DFT results

Calculations on Ag₂Ga₂STe₃ in P1, #1 (P1 order with 58% unlike pairs) with PET-OMAD-S (machine-learned potential) yield a polycrystalline transverse sound velocity of 1.625 km/s and a Debye temperature from elastic constants of 179.9 K. With DFT (r2SCAN), we obtain for wurtzite InSb in P63mc (-2.4% uniaxial strain along [0001]) an average volume per atom of 34.7 Å³/atom. Measurements on unstrained InSb (F-43m) find a volume of 33.85 Å³/atom (diffraction).